{"formula": "trigonal SnPtS4", "sg": "P3m1, No. 156", "case": "(2+2) SL", "xc": "r2SCAN+D3(BJ)", "calculated electronic band gap [eV]": 0.83}
{"formula": "trigonal RbK5P2", "sg": "P3m1, No. 156", "xc": "HSE06 hybrid DFT", "calculated lowest direct bandgap [eV]": 0.851}
{"formula": "orthorhombic Mn2Co3RuSn2", "sg": "Fmmm, No. 69", "xc": "DFT (PBEsol)", "energy relative to the composition-weighted average of MnCo2Sn and MnRu2Sn in their P4/mmm forms [meV/atom]": 36.38, "isotropic Poisson ratio (VRH)": 0.312, "polycrystalline longitudinal sound velocity [km s⁻¹]": 5.632, "transverse wave speed cT in a polycrystalline solid [km s⁻¹]": 2.944, "Debye temperature from elastic wave velocities [K]": 412.2}
{"formula": "orthorhombic Ga3AlSb2As2", "sg": "Fmm2, No. 42", "xc": "DFT (PBEsol)", "Debye temperature from elastic wave velocities [K]": 293.6}
{"formula": "AlFeB2O6", "sg": "R-3", "xc": "HSE06 hybrid DFT", "remark": "not the ground state", "net spin moment [μB/atom]": 0.50}
{"formula": "rhombohedral CsB2NbO6", "sg": "R-3m, No. 166", "xc": "MACE-MPA-0 (machine-learned potential)", "modulus of rigidity (Hill average) [GPa]": 36.03, "Hill Young's modulus EH [GPa]": 90.16, "isotropic Poisson ratio (VRH)": 0.251, "polycrystalline longitudinal sound velocity [km s⁻¹]": 5.320, "transverse wave speed cT in a polycrystalline solid [km s⁻¹]": 3.066, "Debye temperature from elastic wave velocities [K]": 412.1}
{"formula": "cubic MgYRhCu", "sg": "F-43m, No. 216", "xc": "r2SCAN meta-GGA", "ΔHf [eV per atom]": -0.41}
{"formula": "rhombohedral LaHI2", "sg": "R3m, No. 160", "xc": "rVV10", "remark": "doubtful", "average electron effective mass [m_0]": 1.58}
{"formula": "trigonal Mg2Hg4Se5Te", "sg": "P3m1, No. 156", "xc": "PET-OMat-S (machine-learned potential)", "remark": "without LO-TO splitting", "top zone-centre optical mode [cm-1]": 266}
{"formula": "tetragonal Pt2InSn", "sg": "P4/mmm, No. 123", "case": "constrained to the Rh2InSn lattice", "xc": "HSE06 hybrid DFT", "calculated electronic band gap [eV]": 0.00}
{"formula": "hexagonal Au3Pd2In", "sg": "P-6m2, No. 187", "xc": "PET-OMat-S (machine-learned potential)", "remark": "without LO-TO splitting", "top zone-centre optical mode [cm-1]": 199}
{"formula": "trigonal Sn3Ge2Te10", "sg": "P-3m1, No. 164", "xc": "DFT-LDA", "ΔHf [eV per atom]": -0.09}
{"formula": "monoclinic YScIn2N4", "sg": "C2/m, No. 12", "case": "(001)-plane biaxial strain: +2.4%, cell clamped out of plane", "xc": "r2SCAN meta-GGA", "lowest optical-branch frequency at the BZ center (negative for an imaginary mode) [cm-1]": 88.98, "⟨ε∞⟩": 8.368, "directionally averaged long-wavelength refractive index": 2.893}
{"formula": "cubic MgS2", "sg": "Pa-3, No. 205", "xc": "DFT (PBEsol)", "bulk modulus K [GPa]": 66}
{"formula": "VFeO3", "sg": "R3c", "xc": "HSE03", "atomic volume [Å3/atom]": 10.2}
{"formula": "orthorhombic Y2Mn2CoNiGe4", "sg": "C222, No. 21", "xc": "DFT (PBEsol)", "bulk modulus K [GPa]": 118}
{"formula": "β-cristobalite SiO2", "sg": "I-42d", "measured": "SiO2 (P3221): volume 12.55 Å³/atom (diffraction)", "xc": "Tersoff (force field)", "atomic volume [Å3/atom]": 15.9}
{"formula": "BaNiO3", "sg": "P63mc", "case": "+2% biaxial strain in the (0001) plane", "xc": "HSE06 hybrid DFT", "calculated lowest direct bandgap [eV]": 3.190}
{"formula": "orthorhombic In3AlN3As", "sg": "Pmm2, No. 25", "xc": "DFT (PBEsol)", "ΔHf [eV per atom]": -0.11}
{"formula": "orthorhombic MgNi2Sb", "sg": "Immm, No. 71", "measured": "MgNi2Sb (Fm-3m): volume 13.84 Å³/atom (diffraction)", "xc": "BLYP", "atomic volume [Å3/atom]": 15.6}
{"formula": "magnesite (magnesium carbonate)", "case": "+0.75% isotropic strain within the (0001) plane", "xc": "GLLB-SC", "average electron effective mass [m_0]": 1.76}
{"formula": "orthorhombic scandium aluminate", "sg": "Pmn2_1, No. 31", "case": "constrained to the GaAlO3 lattice", "xc": "DFT (PBEsol)", "calculated lowest direct bandgap [eV]": 3.409}
{"formula": "tetragonal NbPd2Al", "sg": "P4/mmm, No. 123", "case": "pressurized to 8 GPa", "xc": "HSE06 hybrid DFT", "atomic volume [Å3/atom]": 14.4}
{"formula": "B4P3N", "sg": "Imm2", "xc": "r2SCAN+rVV10", "atomic volume [Å3/atom]": 14.7}
{"formula": "orthorhombic MgHgZnS3", "sg": "Pmm2, No. 25", "xc": "DFT (PBEsol)", "lowest optical-branch frequency at the BZ center (negative for an imaginary mode) [cm-1]": 25.63}
{"formula": "PdTe2Se3", "sg": "Pm", "xc": "PET-OMAD-S (machine-learned potential)", "modulus of rigidity (Hill average) [GPa]": 19.67, "Hill Young's modulus EH [GPa]": 50.41, "maximum phonon frequency at Γ (simulation cell) [cm-1]": 199.9, "isotropic Poisson ratio (VRH)": 0.282, "polycrystalline longitudinal sound velocity [km s⁻¹]": 3.062, "transverse wave speed cT in a polycrystalline solid [km s⁻¹]": 1.689}
{"formula": "monoclinic Ga8P3As4Sb", "sg": "Pm, No. 6", "xc": "PET-OMat-S+D3(BJ) (machine-learned potential)", "bulk modulus K [GPa]": 67}
{"formula": "MgCdO2", "sg": "I-42d", "xc": "TPSSh", "atomic volume [Å3/atom]": 14.0}
{"formula": "antifluorite magnesium silicide", "measured": "highest zone-centre phonon 266.9 cm⁻¹ (300 K, infrared-active TO mode)", "xc": "HSE06 hybrid DFT", "remark": "without LO-TO splitting", "top zone-centre optical mode [cm-1]": 282}
{"formula": "NbMnRuIr", "sg": "F-43m", "case": "-0.5% biaxial strain in the (111) plane", "xc": "r2SCAN meta-GGA", "electronic density of states near the Fermi level (within about 0.2 eV) [states/eV per atom]": 0.179, "Fermi-surface average of vF [10⁵ m/s]": 5.098, "spin polarization near the Fermi level [%]": -3.69, "largest single-site spin moment (m_max) [Bohr magnetons]": 4.035, "ΔE vs. the undeformed cell [meV/atom]": 1.088, "mean biaxial stress (tension positive) [GPa]": -2.312}
{"formula": "W3Mo3SnGe", "sg": "R3", "xc": "r2SCAN meta-GGA", "electron-phonon resistivity at 300 K [μΩ cm]": 18.1}
{"formula": "orthorhombic Mo2RhNi", "sg": "Pmmm, No. 47", "xc": "BEEF-vdW", "remark": "without LO-TO splitting", "top zone-centre optical mode [cm-1]": 233}